Calculated properties

Cu₂CrSiSe₄ in No. 31; PBEsol; N(E) within ~0.4 eV of E_F 0.386 states/eV per atom; spin polarisation of the electronic states near the Fermi level 98.60 %; maximum atom-resolved spin moment 3.325 μB
Mg₃Be₂Se₂Te₃ in No. 44; r²SCAN; lowest optical-branch frequency at the BZ center (negative for an imaginary mode) 32.84 1/cm
C6H8B2Te4 in P-1, at 1 GPa; DSH; computed band gap E_g 2.64 eV
La2RhPt3Ge4 in P-4m2; r2SCAN+rVV10 (remark: doubtful); N(E) within ~0.2 eV of E_F 0.553 states/eV per atom
Al₃BNP₃ in No. 8, under biaxial strain of -2% in the (010) plane; PBEsol; computed band gap E_g 0.26 eV
calcium selenide CaSe₂ in No. 15; r2SCAN-L; ΔH_f -1.37 eV atom⁻¹
Sr₄TaSbN₂O₆ in No. 38; LDA; computed minimum direct band gap 2.608 eV
intermetallic Ti₃Mo₂Cu in No. 123; r2SCAN-L; N(E) within ~0.2 eV of E_F 1.144 states/eV per atom
iron platinum nickel nitride Fe₂PtNiN in No. 123, under 10 GPa; SevenNet-0 (machine-learned potential); elastic tensor component C44 58.57 GPa; Poisson's ratio ν_H in the Hill approximation 0.335; aggregate compressional wave velocity V_P 4.845 km s⁻¹; polycrystalline transverse sound velocity 2.413 km s⁻¹; elastic Debye temperature θ_D 365.6 K
Pb₅HgS₄Se₂ in No. 187; HSE06; computed band gap E_g 0.61 eV
intermetallic FeAl in No. 221, under biaxial strain of +1.6% in the (111) plane; r²SCAN; computed band gap E_g 0.00 eV [measured: unstrained FeAl (Pm-3m): band gap 0 eV (metallic, no gap)]
silver titanium nitride Ag₂TiN₂ in No. 164; SevenNet-0 (machine-learned potential); lowest optical-branch frequency at the BZ center (negative for an imaginary mode) -46.40 1/cm